Calculated properties

WMo₂S₆, atomically thin sheet, in-plane ε_xx = ε_yy = +0.8% / GGA-PBEsol / ionization energy 5.92 eV
BiTaO₄ [C2/c, monoclinic] / PW91 / volume per atom 13.6 Å³ per atom; vs experiment: BiTaO4 (Pnna): volume = 13.72 Å³/atom (diffraction)
Sc₃AlGaN₅ [Imm2, orthorhombic], +1.5% isotropic strain within the (010) plane / GGA-PBE (remark: doubtful) / low-frequency dielectric constant 79.4
cubic LaAlO₃, +2.25% isotropic strain within the (001) plane / MACE-MPA-0+D3(BJ) (machine-learned potential) / total energy per atom referenced to zero strain 12.33 meV/atom / mean in-plane stress (negative in compression) 7.776 GPa
Zn2SeTe [P3m1] / Stillinger-Weber (force field) / volume per atom 25.6 Å³ per atom
Mn₂CoPd [P4/mmm, tetragonal] / SevenNet-l3i5 (machine-learned potential) / bulk modulus K 163 GPa
orthorhombic SiSe₂ / PBE+D3(BJ) / minimum optical phonon frequency ω_min at the Γ point (imaginary modes negative) 55.97 cm⁻¹ / ⟨ε_∞⟩ 5.586
zinc-blende GaP [F-43m], +2% uniaxial strain along [110], other dimensions held / LDA / m_h* (harmonic average over directions) 0.203 m₀ / total energy per atom referenced to zero strain 4.065 meV/atom / uniaxial stress (+ tensile, − compressive) 3.213 GPa; vs experiment: unstrained GaP (F-43m): hole mass = 0.67 m_e (300 K)
Ti₃Mo₃Al₂C₄ [P-3m1, trigonal], under an applied pressure of 4 GPa / r²SCAN / volume change -1.938 %
Ru₂Au₂CdGe [P-6m2, hexagonal] / MACE-MPA-0 (machine-learned potential) / volume per atom 16.4 Å³ per atom
HfS₂ [P4₂/nmc, tetragonal] / LDA / computed electronic band gap 0.40 eV; vs experiment: HfS2 (CdI2-type layered hexagonal, P-3m1): band gap = 2.01 eV (single crystal, 300 K, optical absorption)
La₂CuMg [P4/mmm, tetragonal] / MACE-MPA-0 (machine-learned potential) / volume per atom 27.4 Å³ per atom
LiCdF3 [Pm-3m] / GGA-PBE / electron effective mass m* 0.50 m₀
SnSiO₄ [Cmmm, orthorhombic] / GW (G₀W₀@PBEsol) / computed electronic band gap 4.17 eV
hexagonal MoSi₂, [1-100] axis strained uniaxially by +2.4% / LDA / computed electronic band gap 0.00 eV
YAl₃N₄ [P3m1, trigonal] / PBE0@PBE / computed lowest direct bandgap 4.540 eV
BePO₃, atomically thin sheet / GGA-PBE / ionization energy 6.57 eV
Pd2V2GeSi3 [Pm] / PET-OMat-S (machine-learned potential) / E_f -0.34 eV per atom
Ba₂TiSnO₆ [P4/mmm, tetragonal] / rSCAN (remark: doubtful: it includes the strain energy of another functional's geometry) / E_f -2.99 eV per atom
layered Li2MnO3 [C2/m], +1.6% uniaxial strain along [010], other dimensions held / LDA / magnetization M 0.00 μB per atom
TiNbRu₄Al₂ [P4/mmm, tetragonal] / vdW-DF / electronic density of states near the Fermi level (within about 0.2 eV) 0.655 states/eV per atom
TaMoSe₄ [P-6m2, hexagonal] / PBE+D3(BJ) / minimum optical phonon frequency ω_min at the Γ point (imaginary modes negative) 24.73 cm⁻¹
Ba3PbTi2O9 [P4mm], at 15 GPa / AM05 / computed lowest direct bandgap 1.586 eV
Ti₂GeO₆ [C222, orthorhombic] / GGA-PBE / minimum optical phonon frequency ω_min at the Γ point (imaginary modes negative) -33.88 cm⁻¹ / ⟨ε_∞⟩ 3.238